Simulation summary

1. ordered AlP0.5As0.5 [P-4m2, no. 115]: PBE+D3 calculated direct gap Eg,dir 1.556 eV
2. HfO3Pb [P4mm, no. 99]: r²SCAN calculated direct gap Eg,dir 3.052 eV; vs observed: HfO3Pb (perovskite, Pbam): band gap 3.4 eV (optical measurement)